{"formula": "MgZrAs2", "sg": "R-3m", "xc": "PBEsol", "formation enthalpy [eV/atom]": -0.81}
{"formula": "trigonal Se", "sg": "P3221", "case": "at 1.5 GPa", "xc": "MACE-MPA-0 (machine-learned potential)", "remark": "doubtful: it includes the strain energy of another functional's geometry", "H − H(P3121) [meV per atom]": -0.09}
{"formula": "ThO2", "sg": "Fm-3m", "expt.": "volume = 14.63 Å³/atom (diffraction)", "xc": "LDA", "cell volume per atom [A^3/atom]": 14.1}
{"formula": "Mo1 N2 W1", "sg": "Pmm2", "case": "-1.5% [001] uniaxial strain", "xc": "r2SCAN", "DOS within ~0.2 eV of E_F [states/eV per atom]": 0.512, "Fermi-surface average of v_F [10⁵ m/s]": 5.608}
{"formula": "CdBeF4", "sg": "Cmmm", "xc": "PBEsol", "hole eff. mass (directional harmonic avg.) [m_e]": 1.415}
{"formula": "Cu2GeO2", "sg": "C2/c", "xc": "SCAN", "CBM effective mass [m_e]": 0.53}
{"formula": "As1 Nb3 P3 Ta1", "sg": "Pmm2", "case": "-0.75% [100] uniaxial strain", "xc": "MACE-MPA-0 (machine-learned potential)", "elastic strain energy [meV per atom]": 0.775, "uniaxial stress (tension positive) [GPa]": -2.080}
{"formula": "rutile TiO2", "sg": "P42/mnm", "expt.": "electronic permittivity = 7.37 (rutile, weighted mean over directions), refractive index = 2.6 (rutile, single crystal, at 1000 nm)", "xc": "PBEsol", "one-third of the trace of the high-frequency dielectric tensor": 7.953, "static refractive index n(0) averaged over directions": 2.820}
{"formula": "C2 Ta1 Ti1", "sg": "R3m", "case": "(0001) plane strained biaxially by +2%, remaining dimensions unchanged", "xc": "PBE", "mean nearest-neighbour distance [Å]": 2.083, "shortest Ti–neighbor distance in the first coordination shell [Å]": 2.094, "largest Ti–ligand distance in the first coordination shell [Å]": 2.114}
{"formula": "C1 Nb1", "sg": "P63/mmc", "case": "at 10 GPa", "expt.": "C1 Nb1 (Fm-3m) at ambient pressure: volume = 11.16 Å³/atom (diffraction)", "xc": "PBEsol", "cell volume per atom [A^3/atom]": 11.2}
{"formula": "Cd1 Hg2 S1 Te2", "sg": "P3m1", "xc": "Stillinger-Weber (force field)", "C44 [GPa]": 16.72, "polycrystalline Poisson's ratio ν (Hill average)": 0.331, "longitudinal sound speed in the polycrystalline material [km s⁻¹]": 3.179, "polycrystalline transverse sound velocity [km s⁻¹]": 1.597, "θ_D^el [K]": 170.6}
{"formula": "As2 Ni1 V1", "sg": "Pmn21", "xc": "r2SCAN", "DOS within ~0.2 eV of E_F [states/eV per atom]": 0.356, "spin polarisation near the Fermi level [%]": -58.16, "maximum local spin moment [μB]": 1.173}